Simulation summary

According to DFT (PBEsol), AgTaCl6 (space group R-3) has a mean electron mass of 1.28 electron masses.
According to DFT-LDA, InSBr (space group Pmn21, No. 31) has an energy of formation of -0.82 eV per atom.
According to HSE06 hybrid DFT, TiTaNb4N6 (space group P-6m2, No. 187) has an energy of formation of -1.34 eV per atom.
According to SevenNet-0 (machine-learned potential), PdCuNiSn2 (space group P3m1, No. 156) (remark: without LO-TO splitting) has a top optical phonon of 203 cm⁻¹.
At the HSE06 hybrid DFT level, GaTaO4 (space group Cmmm) (+3% uniaxial strain along [100], other dimensions held) shows a calculated band gap of 3.43 eV. As measured, unstrained GaTaO4 (P2/c) has a band gap of 4.61 eV (powder, diffuse reflectance).
According to DFT (PBEsol), ScHf3Ti2 (space group P-62m, No. 189) has a bulk modulus of 103 GPa.
At the DFT (PBEsol) level, Mg4Si3GeN8 (space group P1, No. 1) shows a highest zone-centre vibration of the computed cell of 917.4 cm⁻¹ and an energy of mixing from MgSiN2 and MgGeN2 in the Pna21 structure of 3.546 meV/atom.
According to CHGNet 0.3.0 (machine-learned potential), Hf3CO2 (space group Immm, No. 71) (under biaxial strain of -2% in the (001) plane) has an energy relative to the unstrained cell of 10.51 meV/atom and a mean in-plane stress, positive in tension of -6.825 GPa.
At the rev-vdW-DF2 level, Cu3Au-type Pt3Ge shows a density of states within about 0.2 eV of the Fermi level of 0.401 states/eV per atom and a mean Fermi velocity of 3.156 10⁵ m/s.
At the DFT (PBEsol) level, KInS (space group P21/m, No. 11) (remark: doubtful) shows a mean electron mass of 0.40 electron masses.
According to LDA (VWN), Ag4Al3 (space group Immm, No. 71) has a density of states within about 0.4 eV of the Fermi level of 0.266 states/eV per atom.
At the r2SCAN meta-GGA level, TiRuRhAl (space group P4mm) shows a shear modulus (Hill average) of 111.9 GPa, a Young's modulus (Hill average) of 287.2 GPa, an elastic constant C11 of 358.4 GPa, an elastic constant C12 of 176.2 GPa, an elastic constant C13 of 127.6 GPa and an elastic constant C33 of 412.5 GPa.
At the GFN1-xTB (tight binding) level, TiV2C2N (space group C2, No. 5) shows a highest zone-centre vibration of the computed cell of 624.1 cm⁻¹ and an energy of mixing from Ti3C2N and V3C2N in the Immm structure of -129.1 meV/atom.
According to HSE06 hybrid DFT, Rb3NaAuICl2 (space group Pm) (+1.5% shear strain between [100] and [010]) has a mean distance to the nearest neighbour of 3.194 Å, a shortest distance from Rb to its first shell of neighbours of 3.235 Å and a longest distance from Rb to its first shell of neighbours of 3.701 Å.
According to HSEsol, ZrSi3CGe3 (space group Pmm2, No. 25) has a lowest optical phonon at the zone centre (negative if imaginary) of -70.20 cm⁻¹.
According to rVV10, FeC2N2SeS (space group Cm, No. 8) (remark: not the ground state) has a volume of 17.5 Å³ per atom.
At the HSE06 hybrid DFT level, BaAg3Si (space group R3m, No. 160) shows an energy of formation of -0.18 eV per atom.
According to DFT (PBEsol), W6GeSi2 (space group P-62m) has a density of 15.45 g/cm³, a mean distance to the nearest neighbour of 2.576 Å, a lattice constant a of 7.067 Å, a lattice constant c of 3.062 Å and a mean distance from the W site to its first shell of neighbours of 2.714 Å.
According to mBEEF, NiAg4 (space group I4/m, No. 87) has a calculated band gap of 0.00 eV.
According to DD-r2SCANH, BiSbO4 (space group I41/a, No. 88) (fixed BiVO4 cell) has a calculated smallest direct gap of 4.435 eV.
At the DFT (PBEsol) level, BaHOBr (space group P63mc, No. 186) shows a lowest optical phonon at the zone centre (negative if imaginary) of 19.47 cm⁻¹, a mean electronic relative permittivity of 3.115, a long-wavelength refractive index (mean over directions) of 1.765 and a birefringence (extraordinary less ordinary index) of 0.001.
According to PBEsol+D3(BJ), CsRbSb2F8 (space group C2, No. 5) (remark: doubtful: it includes the strain energy of another functional's geometry) has an energy of formation of -2.55 eV per atom.
At the vdW-DF-cx level, Ir3Mg (space group Cmmm, No. 65) shows a volume of 14.4 Å³ per atom.
According to AM05, RbLiSe (space group P-6m2, No. 187) has an energy of formation of -1.09 eV per atom.